When MnZrGe (space group I4/mmm) is calculated with r2SCAN, the unit cell dimension a is 3.850 Å, the c-axis lattice parameter is 14.21 Å, the crystallographic density D_x is 6.900 g/cm^3, the mean nearest-neighbor separation is 2.699 Å and the minimum atomic pair distance r_min is 2.650 Å. When a neutral Te vacancy defect (3-fold site) in Ga5As3Te3 (space group Pmm2) (66-atom cell) is calculated with r2SCAN, the density of states within about 0.4 eV of the Fermi energy is 0.088 states/eV per atom. When a substitutional Lu impurity at the Ca site in davemaoite (monocalcium silicate) (space group Pm-3m) (1 in 8) is calculated with AM05 (remark: doubtful), the net spin magnetization integrated over the cell is 0.330 μ_B and the maximum spin magnetic moment on a single atom is 0.021 μ_B. We ran LDA on Si4CGe3 (space group Cm) and found that its density of states within about 0.4 eV of the Fermi energy is 0.118 states/eV per atom. Experimentally, InAg3 (Pm-3m) has a volume of 17.79 Å³/atom (diffraction). We ran PBEsol on InAg3 (space group I4/mmm) and found that its mean atomic volume is 17.7 Å³/atom. When the (101) surface of V5Mo4Rh (space group P4/mmm) (11.9 Å film) is calculated with HSE06, the work function φ is 3.56 eV. We ran r2SCAN on a neutral N interstitial defect in AgPdLa2Ge2 (space group P-6m2) (24-atom cell) and found that its density of states within about 0.4 eV of the Fermi energy is 0.540 states/eV per atom. We ran r2SCAN on a neutral Sc vacancy defect (site 1 of 2) in Sc2Ge2Se5 (space group Cm) (36-atom cell) and found that its avg. 1NN radial relaxation around the defect (+ outward, − inward) is 0.100 Å and its greatest distance moved by any host atom is 0.362 Å.